Simulation summary

With HSE06+D3(BJ), we obtain for C2H5N7O4 (P21/c) (at 1 GPa) (remark: doubtful: the cell isn't fully relaxed) a calculated minimum direct band gap of 3.409 eV.

With r2SCAN+rVV10, we obtain for Sb2SSe2 (P-3m1) a calculated minimum direct band gap of 0.194 eV. Experiment gives Sb2SSe2 (alloy, Pnma) a band gap of 1.25 eV (nanostructure, optical absorption).

Calculations on C10H6Cl2N2O4 (P-1, no. 2) (ε_biax = -1% in the (001) plane) with HSE06+D3(BJ) yield a calculated minimum direct band gap of 2.436 eV, an energy difference ΔE with respect to the unstrained lattice of 0.231 meV/atom and a direction-averaged in-plane stress σ_ip (positive for tension) of -0.273 GPa.

Calculations on gamma-gallium(II) selenide with DD-r2SCANH yield a calculated minimum direct band gap of 2.106 eV. Experimentally, it has a band gap of 2.0 eV.